* BeGeAs2 (R3m), (11-20) surface, 7.6 Å film: DFT-LDA ionization potential (IP) 5.15 eV
* (1 0 0) tetragonal NiZnAl4 surface (#97), 6.0 Å thick film: GGA-PBEsol surface energy 1.24 J/m²
* PtNiSi2 (P4mm): GGA-PBEsol density of states within about 0.4 eV of the Fermi energy 0.257 states/eV per atom
* monoclinic TaNbCN (#8): GGA-PBE unit cell dimension a 7.742 Å, lattice parameter b 3.005 Å, c 5.203 Å, density 11.08 g cm⁻³, average nearest-neighbor distance 2.232 Å, lattice parameter β (conventional cell) 132.1 °
* tetragonal WGeSi (#107), neutral Si_Ge, pure-element reservoirs, 27-atom supercell: GGA-PBEsol formation energy E_f -0.62 eV
* In2Ga3As5 (Imm2), (100) surface, 6.3 Å film: GGA-PBE surface energy 0.54 J/m²
* trigonal TaWSSe3 (#156), neutral Vac_S, periodic cell with 24 atoms: PBE+D3(BJ) (remark: doubtful) density of states within about 0.4 eV of the Fermi energy 0.348 states/eV per atom
* (0 1 0) monoclinic In2Te2S surface (#8), 4.3 Å thick film: GGA-PBE ionization potential (IP) 5.39 eV
* trigonal MoWSe4 (#164), Sb_Mo, x_Sb = 16.7%: PBE+D3(BJ) unit cell dimension a 3.320 Å, c 25.43 Å, mean dopant–neighbour distance over the 6 closest atoms 2.720 Å, relative change in volume per atom 2.302 %
* rock-salt AgCl (Fm-3m), (001) surface, 10.9 Å film: r²SCAN ionization potential (IP) 5.77 eV [experiment: AgCl (Fm-3m): ionisation energy 6 eV (photoemission threshold)]
* MnP-type iridium monosilicide (#62): GGA-PBEsol unit cell dimension a 5.531 Å, lattice parameter b 3.232 Å, c 6.260 Å, density 13.07 g cm⁻³, average nearest-neighbor distance 2.409 Å, shortest interatomic contact 2.409 Å [experiment: a = 5.558, b = 3.211, c = 6.273 Å (diffraction, on the paper's own axes), density 13.065 g/cm³ (X-ray)]
* Sn4S5Se2Te (Cm), P substituting for Se, 1 in 4: GGA-PBE unit cell dimension a 13.15 Å, lattice parameter b 7.649 Å, c 7.624 Å, mean dopant–neighbour distance over the 3 closest atoms 2.639 Å, relative change in volume per atom -1.995 %
* (1 0 1) L10 AuAg surface, 7.2 Å thick film: GGA-PBEsol density of states within about 0.2 eV of the Fermi energy 0.337 states/eV per atom
* tetragonal Ba2CaPbGe4O12 (#139): revPBE (remark: doubtful: it includes the strain energy of another functional's geometry) mixing enthalpy with respect to P4/mmm BaCaGe2O6 and P4/mmm BaPbGe2O6 2.804 meV/atom
* rhombohedral ZnPtF6 (#148), Sb_Zn, 1 in every 4 substituted: rVV10 (remark: doubtful) net spin magnetic moment per cell 1 μB, max. atomic spin moment ms 0.218 μB
* monoclinic Na3Li2ReO6 (#5): GGA-PBEsol formation energy per atom -1.84 eV/atom
* MgZn3O4 (Amm2), (010) surface, 4.0 Å film: SevenNet-0 (machine-learned potential) surface energy 2.41 J/m²
* CaSeO3 (Pnma), (110) surface, 5.2 Å film: HSE06@PBE ionization potential (IP) 7.37 eV
* CdZnSeTe (R3m), neutral Te vacancy, 28-atom cell, from the pure elements: SevenNet-l3i5+D3(BJ) (machine-learned potential) formation energy E_f 2.84 eV
* In5P3As2 (Imm2), (100) surface, 6.4 Å film: GGA-PBE surface energy 0.57 J/m²
* rhombohedral GeSb2Te4 (GST-124) (#160), nanosheet, 2L: DFT-LDA (remark: doubtful) WF 3.71 eV
* zinc-blende SnC (F-43m), N substituting for C, 1 in 16: GGA-PBEsol computed maximum gap around the Fermi energy 0.490 eV, computed energy gap between occupied and unoccupied states 0.000 eV
* tetragonal Fe5Pt2Ni3 (#123), Ru_Fe (next to 4 Fe and 8 Pt), x_Ru = 10%: GGA-PBEsol unit cell dimension a 2.595 Å, c 17.86 Å, mean dopant–neighbour distance over the 12 closest atoms 2.662 Å, relative change in volume per atom 0.877 %
* (0 0 1) diamond cubic elemental silicon surface (#227), 12.3 Å thick hydrogen-passivated film: HSE computed band gap 1.79 eV [experiment: bulk Si (crystalline, Fd-3m): band gap 1.1 eV]
* MoSiC2 (P3m1), Sb substituting for Si (site 2 of 2), 1 in 8: GGA-PBEsol density of states within about 0.4 eV of the Fermi energy 0.371 states/eV per atom
* trigonal SnGeSi4 (#156): GGA-PBE (remark: doubtful: the gap is so narrow that the bands may be inverted) hole effective mass (harmonic mean over directions) 0.146 m0
* NaTh3 (Pm-3m): GGA-PBEsol density of states within about 0.2 eV of the Fermi energy 1.506 states/eV per atom, Hill shear modulus 23.01 GPa, Young's modulus E in the Hill approximation 59.64 GPa, C11 63.37 GPa, C12 41.31 GPa, C44 37.47 GPa
* Y2O3, (100) film, about 11 Å thick, with Se for the outermost O: GGA-PBEsol ionization potential (IP) 4.73 eV
* rhombohedral In2Al3P2As3 (#160): PET-OMAD-S (machine-learned potential) lowest q = 0 optical phonon frequency ν_opt (minus sign if imaginary) 38.68 cm^-1
* r-boron nitride (#160), nanosheet, 4L: r2SCAN+rVV10 (remark: doubtful) ionization potential (IP) 5.73 eV
* Al3In2GaTe2Se4, nanosheet: DFT-LDA (remark: doubtful) conduction-band effective mass 0.50 m0
* rhombohedral Al2CS (#160): GGA-PBEsol unit cell dimension a 3.399 Å, c 18.89 Å, density 2.583 g cm⁻³, average nearest-neighbor distance 2.011 Å, shortest interatomic contact 1.832 Å